DFT results

## SiO2 in No. 20, -1% biaxial strain parallel to (001)
non-SCC DFTB (tight binding) results
average volume per atom: 14 Å³/atom
measured: unstrained SiO2 (C2221): volume = 15.08 Å³/atom (diffraction)

## MnS, sheet
DFT (LDA) results
density of states within about 0.2 eV of the Fermi energy: 0.882 states/eV per atom
spin polarization near the Fermi level: -26.68 %
largest on-site spin moment: 0.992 Bohr magnetons

## orthorhombic MgSiN2 in No. 33, +3% [100] uniaxial strain
DFT (PBEsol) results
harmonic mean of the directional hole effective masses: 1.394 m_e
E_strain: 7.033 meV atom⁻¹
uniaxial stress (tension positive): 7.255 GPa

## WMoS2Se2 in No. 156, -4.5% biaxial strain parallel to (0001), zero out-of-plane strain
hybrid DFT (HSE06) results
theoretical lowest direct bandgap: 2.150 eV
measured: WMoS2Se2 (alloy, P63/mmc): optical gap = 1.74 eV (nanostructure, UV-Vis absorbance)

## W2Se3S in Cm
rev-vdW-DF2 results
ΔH_f: -0.7 eV/atom

## antifluorite Rb2Se
PBEsol+D3(BJ) results
theoretical E_g: 1.7 eV

## Hf2NiCu in No. 38, +1% biaxial strain parallel to (001), zero out-of-plane strain
SevenNet-0 (machine-learned potential) results
E_strain: 2.486 meV atom⁻¹
mean biaxial stress (tension positive): 2.376 GPa

## Hf3SiCN3 in P4mm
PET-OMAD-S (machine-learned potential) results
ΔH_f: -1.2 eV/atom